First-principles data

With DFT (PBEsol), we obtain for HfPt2O6 (P-31m, trigonal) a lowest zone-centre optic mode frequency (negative when imaginary) of 153.3 cm⁻¹, a mean high-frequency relative permittivity of 7.981, a long-wavelength index of refraction (isotropic average) of 2.825 and a linear birefringence (e-ray index minus o-ray index) of -0.328. Calculations on Ba2MgCu (R3m, rhombohedral) with DFT (PBEsol) yield a bulk elastic modulus of 13 GPa. With DFT (PBEsol), we obtain for PtAl (C2/m, monoclinic) a density of states within about 0.2 eV of the Fermi energy of 0.187 states/eV per atom, a mean Fermi speed of 7.705 10⁵ m/s, a polarization-averaged intraband plasma energy of 4.874 eV, an orientationally averaged ρλ figure of merit of 18.65 10⁻¹⁶ Ω m² and a ΔE relative to P213 of 68.51 meV per atom. With DFT (PBEsol), we obtain for B1 SrO a cell volume per atom of 17 A^3/atom. When it is measured, the volume is 17.18 Å³/atom (diffraction).